## AcLaTl2Se2S2 in P2/m, monoclinic
LAK results
remark: doubtful: it includes the strain energy of another functional's geometry
formation energy per atom: -1.8 eV atom⁻¹

## SrMgAlNbO6 in F-43m, cubic
r2SCAN meta-GGA results
remark: doubtful: the cell and its end members may not have kept one structure
ΔH_mix relative to Sr2AlNbO6 (Fm-3m) and Mg2AlNbO6 (Fm-3m): 11.13 meV per atom

## PbSi3C3Sn in Pm, monoclinic, under biaxial strain of -2% in the (001) plane
DFT-LDA results
calculated energy band gap: 0.0 eV

## SrMgScPt2 in I-4m2, tetragonal
r2SCAN meta-GGA results
cell volume per atom: 22 Å³/atom

## BeZn3O4 in I-42m, tetragonal, external pressure of 7.5 GPa
HSE06 hybrid DFT results
remark: without LO-TO splitting
highest phonon wavenumber at q = 0 (without LO–TO splitting): 720 cm^-1

## ZrAgZn in P-6m2, hexagonal
SevenNet-0 (machine-learned potential) results
cell volume per atom: 19 Å³/atom

## TaP in Pnma, orthorhombic
AM05 results
calculated energy band gap: 0.0 eV
experiment: TaP (I41md): band gap 0 eV (metallic, no gap)

## Bi2SnO5 in Cmc21
r2SCAN meta-GGA results
remark: without LO-TO splitting
highest phonon wavenumber at q = 0 (without LO–TO splitting): 740 cm^-1